Calculated properties

r²SCAN+rVV10 gives a (10$\bar{1}$0)-oriented Cs6 I4 Se1 surface (R$\bar{3}$c, No. 167) a surface energy γ of 0.19 J/m2. HSE06+D3 predicts that Ag2 Ge1 Te4 Zn1 (I$\bar{4}$, No. 82) has a net spin moment of 0.00 μ_B/atom. r²SCAN gives CrBO3 (R-3c) a modulus of elasticity in shear of 125 GPa and a modulus of elasticity of 314 GPa. derived from HSE06, and from the study of self-trapping (r²SCAN+rVV10, with the carrier's self-interaction removed), with any spin-orbit correction predicts that Ca1 K2 O6 Se2 (R$\bar{3}$m, No. 166) has a computed conduction band minimum relative to the small hole polaron level, with any spin-orbit correction to E$_{g}$ of 3.81 eV. r²SCAN+rVV10 predicts that a (100)-oriented Br2 Cl4 K2 Te1 surface (I4/m, No. 87) has a surface energy γ of 0.18 J/m2. the study of adsorption in HSE06 (starting from r²SCAN's structures) gives a (111)-oriented B4 Ta1 W3 surface (Pmm2, No. 25) (remark: on one of two sides that nearly tie) a DFT-HSE06 adsorption energy of atomic hydrogen of -0.237 eV. r²SCAN predicts that Au3 K1 Sn3 (Pmmn, No. 59) has a modulus of elasticity in shear of 19 GPa and a modulus of elasticity of 53 GPa. r²SCAN predicts that Al7 Ta4 Zr2 (R$\bar{3}$m, No. 166) has a modulus of elasticity in shear of 99 GPa and a modulus of elasticity of 242 GPa. r²SCAN gives Ba2 Pb1 Rh2 (Immm, No. 71) an enthalpy of formation of -0.36 eV/atom. r²SCAN+rVV10 predicts that the (103) surface of La5Sb4Te (Immm) has a surface energy γ of 0.86 J/m2. r²SCAN gives Ga1 Ge1 Sm2 (P2$_{1}$/m, No. 11) a bulk modulus B$_{0}$ of 75 GPa. HSE predicts that Co16 Fe1 Ge7 O32 (Cm, No. 8) (remark: the magnetic order is undecided) has a largest atomic magnetic moment of 3.75 μ_B, a volume magnetization μ$_{0M}$ of 0.89 T and an energy change from FM to the most stable non-FM ordering of -26 meV per magnetic atom. r²SCAN predicts that a (11$\bar{2}$1)-oriented C40 NbSi$_{2}$ surface (P6$_{2}$22, No. 180) (remark: on (11−21), N next to Nb, H to Nb and Si) has a dissociation barrier of adsorbed NH$_{3}$ (r2SCAN) of 1.28 eV, a r2SCAN dissociative adsorption energy of NH$_{3}$ (adjacent fragments) of -0.92 eV and a r2SCAN transition-state energy for NH$_{3}$ dissociation of -0.098 eV. r²SCAN predicts that the (110) surface of Zn2SiO4 (I-42d) has a surface energy γ of 1.11 J/m2. r²SCAN gives a (20$\bar{2}$1)-oriented Au4 Ba1 Zn6 surface (P$\bar{6}$m2, No. 187) a surface energy γ of 0.79 J/m2. r²SCAN gives Sb1 Ti8 (R$\bar{3}$, No. 148) an atomic volume of 18.0 A^3/atom. RPBE gives a (10$\bar{1}$0)-oriented B2 La1 Pt6 surface (P6/mmm, No. 191) a RPBE ΔE$_{ads}$(*O) of -0.32 eV, a RPBE-calculated adsorption energy E$_{ads}$ for CO of -2.05 eV and an E$_{ads}$(O) − E$_{ads}$(CO) (RPBE) of 1.734 eV. r²SCAN predicts that Mn2 Ni9 W1 (P4/mmm, No. 123) has a largest atomic magnetic moment of 3.67 μ_B, a volume magnetization μ$_{0M}$ of 0.00 T, an absolute spin polarisation at the Fermi level of 0.00 % and an energy change from FM to the most stable non-FM ordering of -4 meV per magnetic atom. evGW0 from r²SCAN gives Na2MgCl4 (Pbam) an evGW0 direct band gap of 8.71 eV. r²SCAN predicts that Ga11 Nb18 Sn1 (C2, No. 5) has a D$_{calc}$ of 8.33 g cm⁻³, a decomposition energy (negative if stable) of 20 meV per atom, a crystal binding energy relative to isolated atoms of 5.42 eV/atom and a density of states at the Fermi level of 0.36 per eV per atom. HSE predicts that Au2 Ba1 S2 (I4$_{1}$/amd, No. 141) has a computed direct gap E$_{g}$^dir of 2.50 eV and a computed SOC-corrected band gap of 2.36 eV. Measurements on Au2 Ba1 S2 (I41/amd) find an optical gap of 2.49 eV (at an unstated temperature). RPBE predicts that Bi1 In3 Te3 (Cm, No. 8) (remark: +0.56 eV on another face) has a RPBE ΔE$_{ads}$(*H) of 0.17 eV. r²SCAN gives Hf2 Pb1 (I4/mcm, No. 140) a computed electronic band gap of 0.00 eV. r²SCAN+U gives double perovskite Ba$_{2}$CaWO$_{6}$ (Fm$\bar{3}$m, No. 225) a computed direct gap E$_{g}$^dir of 3.42 eV. In experiments on Ba2CaWO6 (I4/m), the band gap is 3.6 eV (powder, diffuse reflectance). GGA-PBEsol predicts that Hf6Al2N (Fm-3m) has a bulk modulus B$_{0}$ of 138 GPa. r²SCAN0 gives β-Sr2SiO4 (P21/c) a computed direct gap E$_{g}$^dir of 7.66 eV, a D$_{calc}$ of 4.60 g cm⁻³ and a decomposition energy (negative if stable) of -60 meV per atom. When Sr2SiO4 (phase not stated) is measured, the density is 4.5 g/cm³. r²SCAN gives the (012) surface of Ti3MoB4 (Pm) a surface energy γ of 3.08 J/m2. r²SCAN predicts that Pr5Pb2Bi2 (Cmce) has an atomic volume of 33.5 A^3/atom. r²SCAN predicts that Cu2 Rb1 S4 V1 (Ama2, No. 40) has a bulk modulus B$_{0}$ of 25 GPa. r²SCAN, against HSE06's band edges gives P on S's site in MgS (F-43m) a donor CTL below the CB minimum of 3.44 eV, an acceptor CTL w.r.t. VBM of 2.12 eV, a depth of the deepest CTL from the closest band edge of 2.12 eV, a defect-related photoluminescence (PL) peak energy of 1.75 eV and a classical barrier for nonradiative carrier capture of 1.17 eV. r²SCAN+rVV10 predicts that Ag1 F1 Sr1 Te1 (P4/nmm, No. 129) has a surface energy of the most stable (001) termination of 0.588 J/m2 and an electron work function ϕ of the (001) facet in its energetically favoured termination of 5.60 eV. a fit to the RPA's screening (on r²SCAN's bands) predicts that Cd4OS3 (Pmn21) has a screening wave vector of 1.24 Å⁻¹.